Task: estimate the HSE06@PBE result for a 2D sheet of PdTe2.
Answer: computed smallest direct gap 1.931 eV

Q: What does DFT (PBEsol) give for Mg2GeSiN4 (P2_1, #4) (under biaxial strain of +1% in the (010) plane)?
A: The longest distance from Si to its first shell of neighbours is 1.776 Å and the strain normal to the (010) plane is -0.648 %.

Task: estimate the DFT (PBEsol) result for NiPdCoFe (Pmmm, #47).
Answer: density 9.851 g/cm³, mean distance to the nearest neighbour 2.528 Å, lattice constant a 3.566 Å, lattice constant b 3.585 Å, lattice constant c 3.690 Å and mean distance from the Pd site to its 12 nearest neighbours 2.556 Å

Task: estimate the rigid-ion Morse (force field) result for MgZnO2 (Pmn21) (-1.6% uniaxial strain along [001]).
Answer: volume 12 Å³/atom

In experiments on unstrained WNiO4 (P2/c), the volume is 10.65 Å³/atom (diffraction).
Task: estimate the PET-OMat-S (machine-learned potential) result for WNiO4 (P2/c, #13) (under biaxial strain of +1.5% in the (001) plane).
Answer: volume 11 Å³/atom

Q: What does DFT (PBEsol) give for AlIn2Sb2As (Imm2, #44) (remark: doubtful: the gap is so narrow that the bands may be crossed or inverted)?
A: The computed band gap is 0.0 eV.

Task: estimate the PET-OMAD-S (machine-learned potential) result for Hg3SeTe2 (P3m1, #156) (uniaxial strain ε = -1.2% along [0001]).
Answer: volume 33 Å³/atom

In experiments on GaNb3 (Pm-3n), the band gap is 0 eV (a metal, no gap).
Q: What does DFT (PBE) give for GaNb3 (Pm-3m, #221)?
A: The computed band gap is 0.0 eV.

Task: estimate the r2SCAN+D3(BJ) result for ordered Hf0.5Zr0.5Cl4 (P2, #3) (under biaxial strain of -0.75% in the (001) plane).
Answer: longest distance from Hf to its first shell of neighbours 2.632 Å and strain normal to the (001) plane 0.298 %

Task: estimate the PET-OMat-S (machine-learned potential) result for rhombohedral NbNaO3 (R3c, #161) (under biaxial strain of +1.6% in the (0001) plane).
Answer: energy relative to the unstrained cell 4.218 meV/atom and mean in-plane stress, positive in tension 3.201 GPa

Experimentally, TaSe2 (P63/mmc) has a band gap of 0 eV (a metal, no gap).
Q: What does DFT-LDA give for 6R-TaSe2 (relaxed from R3m polymorph 2)?
A: The computed band gap is 0.0 eV.

Task: estimate the r2SCAN meta-GGA result for Fe4Co3Pt (Cmmm).
Answer: net magnetic moment 2.3 μB/atom

Q: What does DFT (PBEsol) give for kesterite SnZnCu2S4 (uniaxial [001] strain of +1.5%, laterally clamped)?
A: The energy relative to the unstrained cell is 1.234 meV/atom and the uniaxial stress, positive in tension is 1.546 GPa.

Experimentally, unstrained AlAgTe2 (I-42d) has a volume of 29.31 Å³/atom (diffraction).
Task: estimate the PBE+D3(BJ) result for chalcopyrite AlAgTe2 (under biaxial strain of +1.5% in the (001) plane).
Answer: volume 31 Å³/atom

Task: estimate the revPBE result for NbTiSi4 (Pmma, #51) (under biaxial strain of -1.5% in the (001) plane).
Answer: density of states within about 0.4 eV of the Fermi level 0.356 states/eV per atom

Q: What does DFT (PBE) give for VMnO4 (P2_1/c, #14) (under biaxial strain of +1.6% in the (010) plane)?
A: The net magnetic moment is 0.7 μB/atom.

Task: estimate the PET-MAD-S 1.6 (machine-learned potential) result for SnBeAs2 (R3m, #160) (remark: without LO-TO splitting).
Answer: highest zone-center phonon frequency 457 cm-1

Task: estimate the PBE0@PBE result for ordered Ga0.5Al0.5N (P4/mmm, #123) (under biaxial strain of -1.6% in the (001) plane).
Answer: computed band gap 3.1 eV

Experimentally, Ca2CoSi2O7 (P-421m) has a volume of 12.89 Å³/atom (297 K, diffraction).
Task: estimate the DFT (PBE) result for Ca2CoSi2O7 (P-421m) (no spin).
Answer: volume 13 Å³/atom

As measured, Ga0.75Al0.25As (alloy, F-43m) has a band gap of 1.81 eV (film, 300 K, direct, reflectivity).
Q: What does DFT (PBEsol) give for luzonite Ga3AlAs4 (P-43m) (at 2 GPa)?
A: The computed band gap is 0.9 eV.

Experiment gives Sc2O3 (C2/m) a density of 4.163 g/cm³ (monoclinic).
Task: estimate the DFT (PBEsol) result for B-type Sc2O3.
Answer: density 4.200 g/cm³, mean distance to the nearest neighbour 2.063 Å, lattice constant a 13.16 Å, lattice constant b 3.179 Å, lattice constant c 7.959 Å and β of the conventional cell 100.6 °

Q: What does DFT (PBEsol) give for ordered Hf0.5Ti0.5Si (P2_1/m, #11) (under biaxial strain of +1.6% in the (001) plane)?
A: The lattice constant a is 5.180 Å, the lattice constant b is 3.744 Å, the lattice constant c is 6.586 Å, the density is 7.349 g/cm³, the mean distance to the nearest neighbour is 2.543 Å and the shortest distance from Ti to its first shell of neighbours is 2.594 Å.

Task: estimate the PBE+D3(BJ) result for AlBNAs (P-6m2, #187).
Answer: lattice constant a 3.253 Å, lattice constant c 6.506 Å, density 3.528 g/cm³, mean distance to the nearest neighbour 1.878 Å, shortest distance from As to its first shell of neighbours 1.878 Å and longest distance from As to its first shell of neighbours 1.878 Å

Q: What does r2SCAN meta-GGA give for AlInSc3N5 (Cm, #8) (under biaxial strain of +3.6% in the (100) plane)?
A: The lattice constant a is 10.55 Å, the lattice constant b is 3.269 Å, the lattice constant c is 7.978 Å, the density is 4.917 g/cm³, the mean distance to the nearest neighbour is 2.156 Å and the shortest distance from N to its first shell of neighbours is 2.118 Å.